Calculated properties

Formula, Symmetry, Case, Functional, Remark, Result, experimental value
3R-MoSSe, R3m, "sheet, 1 layer", PBE+D2, doubtful, ionization energy 6.0 eV, -
Tl6SiGeF14, Cmmm, -, RPBE, doubtful: it includes the strain energy of another functional's geometry, heat of formation -2.3 eV atom⁻¹, -
orthorhombic Sb2Se3, Pnma, "two-dimensional structure, 3 layers thick", PBE+D3(BJ), -, average nearest-neighbor distance ⟨d_NN⟩ 2.682 Å; z_max − z_min of the atomic positions 17.07 Å; avg. interlayer spacing 5.915 Å, -
rhombohedral Nb2WMo2, R-3m, "(0001) face, 9.2 Å thin film", PET-MAD-S 1.6 (machine-learned potential), -, γ_surf 3.2 J/m2, -
ZrS2, P21/c, -, PBE0@PBE, -, theoretical minimum direct band gap 2.580 eV, -
tetragonal Hg2MgS2Se, I-4m2, "(100) face, 6.3 Å thin film", HSE03, -, theoretical minimum direct band gap 1.712 eV, -
monoclinic TiGe2O6, C2, -, DFT (PBEsol), -, mean atomic volume 15 Å³/atom, -
CdI2-type NiO2, -, "two-dimensional structure, 3 layers thick", DFT-LDA, -, cleavage energy 0.4 J/m2, -
monoclinic CoNiAl2, P2/m, -, DFT-LDA, -, mean density of states in a window of roughly ±0.4 eV centred on E_F 0.814 states/eV per atom; spin polarisation in the vicinity of the Fermi level -17.98 %; highest spin moment of any atom 0.378 μ_B, -
Ge2SiN4, R3m, "neutral N vacancy (site 3 of 4), 28-atom cell, from the pure elements", DFT (PBE), -, ΔE_f 3.3 eV, -
trigonal Ta2HfNbCo6Ga2, P3m1, -, MACE-MPA-0 (machine-learned potential), -, bulk modulus B 177 GPa, -
trigonal TaSi4C5, P3m1, "neutral Ta vacancy (V(Ta)), 40 atoms per supercell", GFN1-xTB (tight binding), -, mean density of states in a window of roughly ±0.4 eV centred on E_F 0.194 states/eV per atom, -
trigonal TiSiC2, P3m1, "(11-20) face, 4.9 Å thin film", PET-OMat-S (machine-learned potential), -, γ_surf 1.9 J/m2, -
rhombohedral GaAlO3, R3c, "Sn-on-Ga substitution (Sn(Ga)), site fraction 1/8", PBE+D3, -, theoretical widest band gap in the vicinity of the Fermi level 3.178 eV; theoretical energy separation between the highest filled and lowest empty states 0.000 eV, "GaAlO3 (alloy, R-3c): band gap 6.45 eV (film, XPS energy-loss onset)"
trigonal Ag2F, P-3m1, "(10-10) face, 10.0 Å thin film", DFT (PBE), -, WF 4.8 eV, -
α-quartz GeO2, P3221, "(0001) surface, 5.7 Å film", HSE06 hybrid DFT, -, theoretical band gap 3.5 eV, "bulk GeO2 (hexagonal, quartz type, P3121): band gap 6.6 eV"